{"compound": "ZrSn2SSe5", "space_group": "P3m1", "system": "In_Sn (site 2 of 2), sublattice concentration 1/8", "method": "PBE+D3(BJ)", "length of lattice vector a [angstrom]": 3.773, "cell length c [angstrom]": 18.15, "average nearest-neighbor distance at the 6-coordinate dopant site [angstrom]": 2.744, "ΔV/V (per-atom volumes) [%]": -0.232}
{"compound": "Pd3IrCo12", "space_group": "P-6m2", "method": "r2SCAN", "net magnetic moment μ [μB per atom]": 1.5}
{"compound": "Cu2As (001) surface", "space_group": "P4/nmm", "system": "11.9 Å thick layer", "method": "PBEsol+D3(BJ)", "remark": "doubtful: it includes the strain energy of another functional's geometry", "surface energy σ [J/m²]": 1.6}
{"compound": "Se2S", "space_group": "C2", "method": "LDA", "remark": "doubtful: the cell and its end members may not have kept one structure", "mixing energy relative to Se and S in the P3221 structure [meV/atom]": 22.21}
{"compound": "Li2AgSn", "space_group": "Fm-3m", "method": "PBE", "near-Fermi-level density of states (DOS, window half-width ≈ 0.4 eV) [states/eV per atom]": 0.309}
{"compound": "Si3GeSn2", "space_group": "P3m1", "method": "WC", "near-Fermi-level density of states (DOS, window half-width ≈ 0.2 eV) [states/eV per atom]": 0.230}
{"compound": "B33 ZrNi", "space_group": "Cmcm", "method": "LDA", "remark": "doubtful: it includes the strain energy of another functional's geometry", "E_form [eV/atom]": -0.5, "expt.": "formation enthalpy -97.1 kJ/mol (powder, calorimetry)"}
{"compound": "MoVS2Te2", "space_group": "P3m1", "system": "H_i^×, 24-atom cell, μi = μi(pure element)", "method": "PBE+D3(BJ)", "energy of formation [eV]": -0.2}
{"compound": "Al4AsSb3 (010) surface", "space_group": "Cm", "system": "8.6 Å thick layer", "method": "HSE03", "CBM depth below vacuum [eV]": 4.1}
{"compound": "Ge15Si", "space_group": "Pm", "system": "v_Ge^× (site 15 of 15), Si-rich limit, 32-atom supercell", "method": "PBEsol", "remark": "doubtful", "energy of formation [eV]": 2.1}
{"compound": "W3MoS8", "space_group": "Imm2", "system": "v_W^× (site 1 of 2), 24-atom cell, μi = μi(pure element)", "method": "PBE+D3(BJ)", "energy of formation [eV]": 6.2}
{"compound": "Cd2ZnTe3", "space_group": "P3m1", "method": "PBE", "atomic volume [A^3/atom]": 34}
{"compound": "Al5GaN4P2", "space_group": "P31m", "method": "LDA", "atomic volume [A^3/atom]": 13}
{"compound": "Hf2Zr3C2N3", "space_group": "Immm", "method": "PBEsol", "near-Fermi-level density of states (DOS, window half-width ≈ 0.4 eV) [states/eV per atom]": 0.248}
{"compound": "Ni2GeSi", "space_group": "P2_1/m", "method": "PBEsol", "E_form [eV/atom]": -0.5}
{"compound": "MnSnGe (100) surface", "space_group": "P4/nmm", "system": "4.3 Å thick layer", "method": "PBE", "remark": "not the ground state", "near-Fermi-level density of states (DOS, window half-width ≈ 0.2 eV) [states/eV per atom]": 0.623, "spin polarization near the Fermi level [%]": -13.59, "largest local spin magnetic moment μ_spin [μ_B]": 3.381}
{"compound": "Au2CdHfSn2 (11-20) surface", "space_group": "R3m", "system": "9.2 Å thick layer", "method": "PBE", "surface energy σ [J/m²]": 0.9}
{"compound": "cotunnite-type PbF2 (010) surface", "system": "7.7 Å thick layer", "method": "PBE0@PBE", "calculated bandgap [eV]": 6.5, "expt.": "bulk PbF2 (cubic, Fm-3m): band gap 5.0 eV"}
{"compound": "MgZnO2", "space_group": "R3m", "system": "(11-20) surface, 8.2 Å film", "method": "PBE", "CBM depth below vacuum [eV]": 3.7}
{"compound": "Ti3NbAl2C2 (11-20) surface", "space_group": "P3m1", "system": "7.7 Å thick layer", "method": "r2SCAN", "remark": "doubtful: it includes the strain energy of another functional's geometry", "surface energy σ [J/m²]": 2.6}
{"compound": "SiGe (010) surface", "space_group": "Ama2", "system": "H-capped slab of thickness 11.1 Å", "method": "PBEsol", "CBM depth below vacuum [eV]": 3.8}
{"compound": "RbF (001) surface", "space_group": "Fm-3m", "system": "10.9 Å thick layer", "method": "LAK", "E_vac − E_VBM [eV]": 6.1}
{"compound": "L12 Pd3Fe (111) surface", "system": "8.8 Å thick layer", "method": "LDA (VWN)", "net magnetic moment μ [μB per atom]": 1.0}
{"compound": "Ti2HfCN2 (10-10) surface", "space_group": "P-3m1", "system": "8.0 Å thick layer", "method": "PBEsol", "surface energy σ [J/m²]": 3.2}